Simulation summary

With PBE, we obtain for lanarkite (Pb2SO5) (uniaxially strained by -3% along [010], zero transverse strain) a strain energy per atom of 3.197 meV per atom and a uniaxial stress (tension positive) of -2.139 GPa. With AM05, we obtain for BaS2 (space group C2/c) (remark: without LO-TO splitting) a highest Γ-point phonon frequency of 462 1/cm. Experiment gives BaS2 (C2/c) a highest zone-centre phonon of 474 cm⁻¹ (nanostructure, Raman). Calculations on zirconium(III) nitride (ZrN) (space group P63/mmc, No. 194) (initial structure: wurtzite) with revPBE yield an average volume per atom of 14.4 Å³/atom. Experiment gives ZrN (Fm-3m) a volume of 11.99 Å³/atom (diffraction). Calculations on YAl3N4 (space group P3m1, No. 156) (at the lattice parameters of ScAl3N4) with PBEsol yield a static dielectric constant of 10.4. Calculations on Zr4Co7Ge6 (space group Im-3m, No. 229) (-1.5% axial strain in the [001] direction) with MACE-MPA-0 (machine-learned potential) yield an average volume per atom of 14.5 Å³/atom. Calculations on potassium yttrium tetrafluoride (KYF4) (space group R-3m, No. 166) with PET-MAD-S 1.6 (machine-learned potential) yield a formation enthalpy of -4.03 eV per atom. Calculations on corundum-type dititanium trioxide (space group R-3c, No. 167) with r²SCAN (remark: doubtful) yield a DOS within ~0.2 eV of EF of 0.354 states/eV per atom. With PBE, we obtain for Tl6Sb5Bi (space group P-4m2, No. 115) (uniaxially strained by -3% along [100], zero transverse strain) a DOS within ~0.4 eV of EF of 0.208 states/eV per atom, a strain energy per atom of 5.014 meV per atom and a uniaxial stress (tension positive) of -1.388 GPa. Calculations on TaMo3S8 (space group Imm2, No. 44) (-1% axial strain in the [010] direction) with PBE+D3(BJ) yield an average volume per atom of 17.4 Å³/atom. With WC, we obtain for ordered Sn0.5625Si0.4375 (space group Pm, No. 6) an average volume per atom of 28.2 Å³/atom. With GLLB-SC, we obtain for zinc blende cadmium monosulfide (under biaxial strain of +1.5% in the (110) plane) a directionally averaged hole effective mass (harmonic mean) of 0.402 m_e. Experiment gives unstrained CdS (P63mc) a hole mass of 0.8 m_e (300 K). Calculations on LaPt2Si2 (space group P4/nmm, No. 129) with r²SCAN yield an average volume per atom of 18.3 Å³/atom. Calculations on a sheet of WSSe (strained +0.8% along both in-plane axes) with GFN1-xTB (tight binding) yield a strain energy per atom of 1.579 meV per atom and a mean normal membrane stress (tension positive) of 1.014 N/m. With PBEsol+D3, we obtain for ordered HgS0.5Se0.5 (space group P-4m2, No. 115) (under biaxial strain of -0.5% in the (001) plane) an average volume per atom of 25.8 Å³/atom. Calculations on wurtzite indium mononitride (space group P63mc, No. 186) with GFN1-xTB (tight binding) yield a frequency of the lowest Γ-point optical mode (negative values denote imaginary frequencies) of 67.88 1/cm. With PBE, we obtain for W3GeSi5 (space group Fmm2, No. 42) a formation enthalpy of -0.25 eV per atom. With PBE, we obtain for ordered Al0.5Ga0.5F3 (space group R-3, No. 148) (remark: without LO-TO splitting) a highest Γ-point phonon frequency of 652 1/cm. Calculations on MgGe2HfO5 (space group P3m1, No. 156) with rVV10 yield a theoretical density of 5.150 g/cm³, a mean nearest-neighbor separation of 2.048 Å, an a of 3.252 Å, a c of 15.07 Å and an average distance from the Hf site to its 6 nearest neighbors of 2.118 Å. Calculations on GaAl5P6 (space group Pmm2, No. 25) (at the lattice parameters of GaAl5As6) with PBEsol yield a static dielectric constant of 12.0. Calculations on trisodium bismuthide (Na3Bi) (space group Fm-3m, No. 225) with PBEsol yield a frequency of the lowest Γ-point optical mode (negative values denote imaginary frequencies) of 74.76 1/cm. With HSE06@PBE, we obtain for Li2TaNbS6 (space group R3, No. 146) (under biaxial strain of -2% in the (0001) plane) a computed E_gap of 1.68 eV. With rVV10, we obtain for AlB2N3 (space group C2/m) a formation enthalpy of -1.00 eV per atom. Calculations on La5Fe2Al3 (space group Cmcm) with PBE yield a maximum site-projected spin moment of 1.320 μB. Calculations on HfWO5 (space group I4mm) with PW91 yield an average volume per atom of 19.5 Å³/atom. With r2SCAN+D3(BJ)-ATM, we obtain for Zn3CdSnSiO8 (space group R3m, No. 160) an electron effective mass of 0.26 m_e. Calculations on CuInF4 (space group C2/m, No. 12) with LDA yield an average volume per atom of 13.0 Å³/atom. Calculations on rhombohedral barium metatitanate (space group R3m, No. 160) (+1% axial strain in the [0001] direction) with GW (G0W0@PBEsol) yield a computed E_gap of 4.41 eV. Experiment gives unstrained BaTiO3 (phase not stated) a band gap of 3.41 eV (polycrystal, thermal gap extrapolated to 0 K from high-temperature redox enthalpies, high-temperature equilibrium conductivity). With RPBE, we obtain for ordered Hf0.5Zr0.5N (space group P4/mmm, No. 123) a formation enthalpy of -1.53 eV per atom. Calculations on TiSi3O8 (space group P-4m2, No. 115) (-1% axial strain in the [001] direction) with PBEsol+D3(BJ)-ATM yield a directionally averaged hole effective mass (harmonic mean) of 1.523 m_e. With SCAN, we obtain for Y6ScInN8 (space group C2/m, No. 12) (+4.5% axial strain in the [100] direction) a computed smallest valence-to-conduction band gap at the same k-point of 1.020 eV. With PET-OMat-S (machine-learned potential), we obtain for GeSi2C2Sn (space group Imm2) (-0.75% biaxial strain in the (010) plane) an average volume per atom of 15.2 Å³/atom. Calculations on Al2NP (space group R3m, No. 160) (under biaxial strain of +0.75% in the (0001) plane) with PBE+D3(BJ) yield an average volume per atom of 15.0 Å³/atom.